First-principles data

Q: What does PBEsol give for orthorhombic NaCdSb (No. 62) (-0.8% biaxial strain in the (001) plane) (remark: without LO-TO splitting)?
A: The highest-frequency Γ mode without LO–TO splitting is 156 cm^-1.

Task: estimate the PET-OMAD-S (machine-learned potential) result for HfTa4C5 (R-3m) (+1% biaxial strain in the (0001) plane).
Answer: energy relative to the unstrained structure 3.236 meV per atom and mean in-plane stress σ<sub>∥</sub> (positive = tensile) 4.609 GPa

Task: estimate the MACE-MPA-0 (machine-learned potential) result for Cu2InAlO4 (P2/m) (remark: without LO-TO splitting).
Answer: highest-frequency Γ mode without LO–TO splitting 655 cm^-1

Task: estimate the PBEsol result for a sheet of GaS.
Answer: theoretical lowest direct bandgap 2.823 eV

Q: What does optB88-vdW give for hexagonal CoPd (No. 187)?
A: The total magnetic moment per atom is 1.06 μB per atom.
In experiments on CoPd (alloy, Fm-3m), the saturation moment per atom is 1.165 μB (magnetic induction).

Task: estimate the PET-OMAD-S+D3(BJ) (machine-learned potential) result for 2H-SnS2 (P-3m1) (+3% biaxial strain in the (0001) plane).
Answer: volume per atom 21.4 Å^3/atom

Task: estimate the PBEsol result for orthorhombic Pb<sub>2</sub>ZrSnO<sub>6</sub> (No. 38) (-2.25% biaxial strain in the (100) plane).
Answer: lattice parameter a 4.193 angstrom, cell parameter along the b axis 8.025 angstrom, c-axis lattice parameter 8.116 angstrom, ρ 8.759 g/cm3, mean nearest-neighbor separation 2.118 angstrom and shortest center-to-vertex distance in the O coordination polyhedron 1.973 angstrom

Task: estimate the PBE+SOC result for rock-salt rubidium bromide (No. 225).
Answer: volume per atom 43.1 Å^3/atom
In experiments on RbBr (Fm-3m), the volume is 40.65 Å³/atom (diffraction).

Q: What does PBE give for monoclinic Hf<sub>2</sub>ZrTiN<sub>4</sub> (No. 10) (-1% biaxial strain in the (001) plane)?
A: The volume per atom is 11.2 Å^3/atom.

Task: estimate the PET-MAD-S 1.6 (machine-learned potential) result for trigonal WMo<sub>2</sub>N<sub>3</sub> (No. 164) (+0.8% biaxial strain in the (0001) plane).
Answer: energy relative to the unstrained structure 2.032 meV per atom and mean in-plane stress σ<sub>∥</sub> (positive = tensile) 3.989 GPa

Task: estimate the PBEsol result for a nanosheet of NbWS<sub>2</sub>Se<sub>2</sub> (+0.75% biaxial strain in its plane).
Answer: N(E) within ~0.2 eV of E<sub>F</sub> 0.576 states/eV per atom, energy relative to the unstrained structure 1.296 meV per atom and mean in-plane 2D stress (positive = tensile) 1.068 N/m

Task: estimate the PBEsol result for spinel Co2TiO4 (Fd-3m).
Answer: total magnetic moment per atom 0.86 μB per atom

Q: What does PBEsol give for orthorhombic AgKTa<sub>2</sub>S<sub>6</sub> (No. 65)?
A: The formation energy is -0.73 eV/atom.

Q: What does revPBE+D3(BJ) give for tetragonal Cu<sub>3</sub>In<sub>2</sub>GaSe<sub>6</sub> (No. 115) (+0.5% biaxial strain in the (001) plane)?
A: The energy relative to the unstrained structure is 0.202 meV per atom and the mean in-plane stress σ<sub>∥</sub> (positive = tensile) is 0.294 GPa.

Q: What does PBEsol give for zinc-blende SiGe (F-43m) (+0.75% biaxial strain in the (001) plane)?
A: The ρ is 3.901 g/cm3, the mean nearest-neighbor separation is 2.406 angstrom, the shortest center-to-vertex distance in the Si coordination polyhedron is 2.406 angstrom, the longest Si bond length in the first coordination shell is 2.406 angstrom and the out-of-plane strain ε<sub>⊥</sub> for the (001) orientation is -0.571 %.

Task: estimate the PBE+D3(BJ) result for zinc-blende aluminium arsenide (No. 216) (at 6 GPa).
Answer: static dielectric constant 10.7
Experiment gives AlAs (zincblende, F-43m) at ambient pressure a static permittivity of 10.1 (298 K).